Task: estimate the PBE result for AuGa₂ intermetallic in Fm3̄m, #225.
Answer: V/N 19.9 A^3/atom
In experiments on it, the volume is 18.57 Å³/atom (diffraction).

Task: estimate the GFN1-xTB (tight binding) result for Ag₃Cl₂Br in I4/mmm, #139.
Answer: V/N 22.9 A^3/atom

Q: What does PBEsol give for Ni₅FeSn₂ intermetallic in Amm2, #38 (at 15 GPa)?
A: The V/N is 11.8 A^3/atom.

Task: estimate the PBEsol result for Ta3Nb3CN2 in P3m1 (-1.5% biaxial strain in the (0001) plane).
Answer: V/N 13.2 A^3/atom